DFT results

Calculations on TaNi<sub>4</sub>Ir in #216 with r²SCAN yield a bulk modulus of 273 GPa.
Calculations on HfZrN2 in R-3m with r²SCAN yield a bulk modulus of 270 GPa.
Calculations on Ca<sub>2</sub>Si<sub>5</sub>N<sub>8</sub> in #9 with r²SCAN yield a bulk modulus of 175 GPa.
Calculations on HfZn<sub>3</sub>Ga<sub>3</sub> in #166 with r²SCAN yield a bulk modulus of 88 GPa.
Calculations on Sr<sub>2</sub>HfS<sub>4</sub> in #55 with r2SCAN+rVV10 yield a bulk modulus of 60 GPa.
Calculations on Y<sub>2</sub>FeRh<sub>3</sub> in #194 with r²SCAN yield a bulk modulus of 141 GPa.
Calculations on Y<sub>2</sub>TiWO<sub>8</sub> in #5 with r²SCAN yield a bulk modulus of 155 GPa.
Calculations on Mg3BN3 in P63/mmc with GGA-PBEsol yield a bulk modulus of 104 GPa.
Calculations on SrIr<sub>4</sub>Si<sub>3</sub> in #123 with r²SCAN yield a bulk modulus of 138 GPa.
With r²SCAN, we obtain for Fe<sub>5</sub>Ga<sub>2</sub>Si in #139 a bulk modulus of 154 GPa.
With r²SCAN, we obtain for Zr4C3N in R-3m a bulk modulus of 237 GPa.
With r²SCAN, we obtain for CaPrNi<sub>2</sub>O<sub>6</sub> in #11 a bulk modulus of 183 GPa.
With r2SCAN+rVV10, we obtain for SiPN3 in Cc a bulk modulus of 144 GPa.
Calculations on Fe<sub>2</sub>Co in #139 with r²SCAN yield a bulk modulus of 196 GPa.
Experimentally, NiWO4 (P2/c) has a bulk modulus of 137 GPa (monoclinic wolframite, powder, high-pressure synchrotron XRD). Calculations on wolframite-type nickel tungstate with r2SCAN+U yield a bulk modulus of 175 GPa.
With r2SCAN+rVV10, we obtain for Tl<sub>2</sub>HgSiTe<sub>4</sub> in #121 a bulk modulus of 28 GPa.
Calculations on Ti<sub>8</sub>Nb in #139 with r²SCAN yield a bulk modulus of 118 GPa.
With r²SCAN, we obtain for Cu6CdO8 in Fm-3m a bulk modulus of 146 GPa.
Calculations on LaCu2GaGe in P4/nmm with r²SCAN yield a bulk modulus of 100 GPa.
Calculations on AcBi<sub>3</sub>S<sub>6</sub> in #11 with r2SCAN+rVV10 yield a bulk modulus of 52 GPa.
When As2Te3 (C2/m) is measured, the bulk modulus is 24 GPa (powder, high-pressure X-ray diffraction). Calculations on monoclinic arsenic telluride with r2SCAN+D4 yield a bulk modulus of 24 GPa.
With r²SCAN, we obtain for chalcopyrite MgSnAs2 in I-42d a bulk modulus of 53 GPa.
Calculations on MnV2O5 in Cmcm with r2SCAN+U yield a bulk modulus of 166 GPa.
Calculations on Y<sub>6</sub>Ir<sub>5</sub> in #71 with r²SCAN yield a bulk modulus of 117 GPa.